| formula | space group | method | remark | maximum zone-center phonon frequency (no LO-TO splitting) [cm-1] | experimental value |
|---|---|---|---|---|---|
| O3-sodium cobalt oxide | No. 166 | DFT-PBEsol | without LO-TO splitting | 577 | highest zone-centre phonon = 586 cm⁻¹ (powder, Raman scattering) |